First-principles data

In experiments on GaPO4 (P3121), the band gap is 7.1 eV. With DFT-HSE06, we obtain for GaPO$_{4}$ (space group I$\bar{4}$, No. 82) a calculated band gap of 6.86 eV.
With DFT-HSE06, we obtain for LaTi2MgC (space group P4/mmm) a calculated band gap of 0.00 eV.
With MS1, we obtain for GaAuMg$_{2}$Se$_{4}$ (space group I$\bar{4}$2m, No. 121) (pressurized to 6 GPa) a calculated band gap of 1.51 eV.
Calculations on ZrTaCN (space group Pmm2, No. 25) with DFT-HSE06 yield a calculated band gap of 0.00 eV.
Calculations on Sc$_{2}$ZnGeO$_{6}$ (space group P$\bar{3}$m1, No. 164) with r2SCAN0 yield a calculated band gap of 1.04 eV.
With DFT-HSE06, we obtain for Sn$_{2}$AgPd$_{2}$ (space group P3m1, No. 156) a calculated band gap of 0.00 eV.
Calculations on LaSc2Cu (space group P4mm) with r2SCAN+SOC yield a calculated band gap of 0.00 eV.
With DD-PBE0, we obtain for MgAgGaSe2S (space group P1) a calculated band gap of 1.71 eV.
With DFT-HSE06, we obtain for Al$_{3}$InN$_{4}$ (space group P3m1, No. 156) (pressurized to 4 GPa) a calculated band gap of 2.65 eV.
With DD-r2SCANH, we obtain for PbIn$_{2}$CdCl$_{6}$ (space group R3, No. 146) a calculated band gap of 4.57 eV.
With DFT-PBEsol, we obtain for Ir2CuZn3 (space group Cmmm) (on the lattice of Ir2AuZn3) a calculated band gap of 0.00 eV.
With MN15, we obtain for SnCdMgS$_{3}$ (space group Cm, No. 8) a calculated band gap of 2.83 eV.